{"formula": "BaGaInPd", "sg": "R3m, #160", "xc": "PBEsol", "elastic constant C13 [GPa]": 34.09, "elastic constant C33 [GPa]": 64.77, "elastic constant C44 [GPa]": 19.70, "Drude plasma energy (mean over directions) [eV]": 4.332, "Drude plasma energy (in the basal plane) [eV]": 4.829, "Drude plasma energy (along c) [eV]": 3.107}
{"formula": "PSi", "sg": "P-3m1, #164", "case": "+1% biaxial strain parallel to (0001)", "xc": "rev-vdW-DF2", "energy relative to the unstrained cell [meV/atom]": 2.315, "mean in-plane stress, positive in tension [GPa]": 1.802}
{"formula": "As2Ga5P3", "sg": "I-4m2, #119", "case": "using the In5P3As2 cell parameters", "experiment": "unstrained GaAs0.4P0.6 (alloy, F-43m): band gap = 2.1 eV (300 K)", "xc": "HSE06", "calculated band gap [eV]": 0.2}
{"formula": "GaHfIr2", "sg": "I4/mmm, #139", "case": "-1.6% biaxial strain parallel to (001)", "xc": "LDA", "density of states within about 0.2 eV of the Fermi level [states/eV per atom]": 0.274, "mean Fermi velocity [10⁵ m/s]": 8.127, "energy relative to the unstrained cell [meV/atom]": 8.332, "mean in-plane stress, positive in tension [GPa]": -5.173}
{"formula": "AgCl7Cs2", "sg": "I4/mmm, #139", "case": "uniaxial strain ∥ [001]: +0.8%", "xc": "DD-RSH-CAM", "calculated smallest direct gap [eV]": 2.507}
{"formula": "Ag2In2Se3Te", "sg": "C2", "xc": "PBEsol", "formation energy [eV per atom]": -0.3}
{"formula": "Mg4ZnTe5", "sg": "R3m", "xc": "PBEsol", "formation energy [eV per atom]": -0.7}
{"formula": "CdHgO2", "sg": "I-42d, #122", "xc": "LDA", "remark": "doubtful: it includes the strain energy of another functional's geometry", "formation energy [eV per atom]": -0.8}
{"formula": "Ga2SiTe", "sg": "I-42d, #122", "case": "uniaxial strain ∥ [001]: +2%", "xc": "r2SCAN", "mean transverse strain [%]": -0.582}
{"formula": "Al3S4SbSe2", "sg": "Cm, #8", "xc": "r2SCAN", "remark": "without LO-TO splitting", "highest zone-center phonon [cm⁻¹]": 513}
{"formula": "Al3InN3Sb", "sg": "P3m1, #156", "xc": "HSE06", "lowest optical phonon at the zone centre (negative if imaginary) [cm⁻¹]": 24.81}
{"formula": "Bi2S2Te", "sg": "I4/mmm, #139", "xc": "HSE06", "density of states within about 0.2 eV of the Fermi level [states/eV per atom]": 0.254}
{"formula": "Ti4NiGaC2", "sg": "P-6m2", "xc": "MACE-MPA-0 (machine-learned potential)", "elastic constant C44 [GPa]": 28.81, "Poisson's ratio (Hill average)": 0.343, "longitudinal speed of sound in a polycrystal [km/s]": 6.220, "transverse speed of sound in a polycrystal [km/s]": 3.041, "elastic Debye temperature [K]": 432.1}
{"formula": "Li2HgTe2", "sg": "I4/mmm", "xc": "evGW0@r2SCAN", "onset of strong absorption (10 per μm) [eV]": 3.472, "reflectance at 589 nm [%]": 20.00, "refractive index at 589 nm": 2.618, "extinction coefficient at 589 nm": 0.020, "refractive index at 193 nm": 2.354, "extinction coefficient at 193 nm": 1.805}
{"formula": "CaCs2Te2", "sg": "Ibam, #72", "xc": "r2SCAN", "density [g/cm³]": 3.676, "mean distance to the nearest neighbour [Å]": 3.371, "lattice constant a [Å]": 8.442, "lattice constant b [Å]": 15.48, "lattice constant c [Å]": 7.755, "mean distance from the Te site to its 2 nearest neighbours [Å]": 3.054}
{"formula": "CsO4Rb2Re", "sg": "I-4, #82", "case": "(001) biaxial strain, ε∥ = +2.4%, ε⊥ = 0", "xc": "r2SCAN", "mean distance to the nearest neighbour [Å]": 2.250, "shortest distance from Re to its first shell of neighbours [Å]": 1.823, "longest distance from Re to its first shell of neighbours [Å]": 1.823}
{"formula": "AgAl2CuSe2Te2", "sg": "P1, #1", "xc": "r2SCAN", "electron effective mass [electron masses]": 0.14}
{"formula": "C2N2Nb3Zr", "sg": "P3m1, #156", "xc": "HSE06", "formation energy [eV per atom]": -0.7}
{"formula": "HfV2TaC4", "sg": "Pmm2", "xc": "PBEsol", "formation energy [eV per atom]": -0.6}
{"formula": "W3TiV2C6", "sg": "P3m1", "xc": "PET-OMAD-S (machine-learned potential)", "shear modulus (Hill average) [GPa]": 146.7, "Young's modulus (Hill average) [GPa]": 380.5, "elastic constant C11 [GPa]": 501.2, "elastic constant C12 [GPa]": 188.3, "elastic constant C13 [GPa]": 242.7, "elastic constant C33 [GPa]": 458.0}
{"formula": "GdYIr3Ga", "sg": "R3m", "case": "at 4 GPa", "xc": "r2SCAN", "volume [Å³ per atom]": 18}
{"formula": "Sr3CaGa2", "sg": "P4/mmm", "xc": "HSE06", "volume [Å³ per atom]": 36}
{"formula": "InGaAl2N4", "sg": "Pmm2", "xc": "HSE06", "volume [Å³ per atom]": 12}
{"formula": "RbMg4P2Sb", "sg": "P4/mmm", "case": "on the lattice of RbMg4P2As", "xc": "r2SCAN+D3(BJ)", "calculated band gap [eV]": 1.1}